First-principles data

When Tl₆TeO₆ [No. 148] is calculated with HSE06, the calculated least direct gap is 2.56 eV.
When Nd₃HoZr₄O₁₄ [No. 166] is calculated with HSE06 (remark: 4f levels left out), the calculated least direct gap is 4.91 eV and the calculated band gap with spin-orbit coupling is 4.86 eV.
When α-AlAsO₄ is calculated with HSE06, the calculated least direct gap is 6.34 eV and the calculated band gap with spin-orbit coupling is 6.28 eV.
When chalcopyrite ZnSnAs₂ is calculated with r2SCAN+rVV10, the calculated least direct gap is 0.38 eV. When ZnSnAs2 (I-42d) is measured, the band gap is 0.75 eV.
We ran HSE06 on Ba₂SiTe₄ [No. 11] and found that its calculated least direct gap is 1.91 eV and its calculated band gap with spin-orbit coupling is 1.67 eV.
We ran HSE06 on Ca₃VN₃ [No. 63] and found that its calculated least direct gap is 1.88 eV.
We ran HSE06 on ScCrO₃ [No. 148] and found that its calculated least direct gap is 4.78 eV.
When rock-salt LaN [Fm-3m] is calculated with HSE06, the calculated least direct gap is 0.79 eV.
We ran HSE06 on MgCdZn₂Se₄ [No. 121] and found that its calculated least direct gap is 2.35 eV, its calculated band gap with spin-orbit coupling is 2.21 eV, its density is 4.78 g/cm³ and its energy above competing phases is 15 meV/atom.
When Bi₃SbS₆ [No. 26] is calculated with HSE06, the calculated least direct gap is 1.87 eV.
When Cu2ZnSnTe2Se2 [P1] is calculated with HSE06, the calculated least direct gap is 0.73 eV and the calculated band gap with spin-orbit coupling is 0.59 eV.
When Pb₃TeSe₂ [No. 164] is calculated with HSE06, the calculated least direct gap is 0.89 eV and the calculated band gap with spin-orbit coupling is 0.21 eV.
When ZnO [F-43m] is calculated with HSE06, the calculated least direct gap is 2.41 eV. Experiment gives it a band gap of 3.27 eV (zinc blende).
We ran HSE06 on BaPd(SeO₃)₂ [No. 15] and found that its calculated least direct gap is 3.77 eV.
We ran r2SCAN on K₃AuSi₄ [No. 59] and found that its calculated least direct gap is 1.04 eV.
We ran HSE06 on CuGa₂AsTe₂ [No. 119] and found that its calculated least direct gap is 0.87 eV.